DFT results

* ReMoO5 (space group Cc, no. 9): SevenNet-0 (machine-learned potential) V/N 12 Å^3/atom
* Hf4ZrO10 (space group C2/m), at 10 GPa: SevenNet-l3i5 (machine-learned potential) V/N 11 Å^3/atom
* Sr3AsBi (space group Pm-3m, no. 221), external pressure of 4.5 GPa: r2SCAN+SOC V/N 36 Å^3/atom
* Cs4CdPb3Br12 (space group Im-3m, no. 229), (001) in-plane biaxial strain of +1.2%: r2SCAN V/N 41 Å^3/atom
* MgAgZnPb (space group F-43m, no. 216): PBEsol V/N 20 Å^3/atom
* orthorhombic GdFeO3: PBE+U V/N 12 Å^3/atom [experiment: volume = 11.50 Å³/atom (diffraction)]
* rutile GeO2, external pressure of 5 GPa: r2SCAN V/N 9 Å^3/atom [experiment: GeO2 (P42/mnm) at ambient pressure: volume = 9.26 Å³/atom (diffraction)]
* HfCoGa (space group P-62m, no. 189), (10-10) in-plane biaxial strain of -4.5%: SevenNet-l3i5 (machine-learned potential) V/N 15 Å^3/atom
* NiCu5 (space group C2/m, no. 12), (001) in-plane biaxial strain of -2%: r2SCAN V/N 11 Å^3/atom
* α-Sn: PBEsol+D3(BJ) V/N 34 Å^3/atom [experiment: volume = 34.19 Å³/atom (diffraction)]
* MgHgZnO3 (space group P3m1): MACE-MPA-0 (machine-learned potential) V/N 14 Å^3/atom
* InGa2Sb3 (space group I-4m2, no. 119): PET-OMat-S (machine-learned potential) V/N 32 Å^3/atom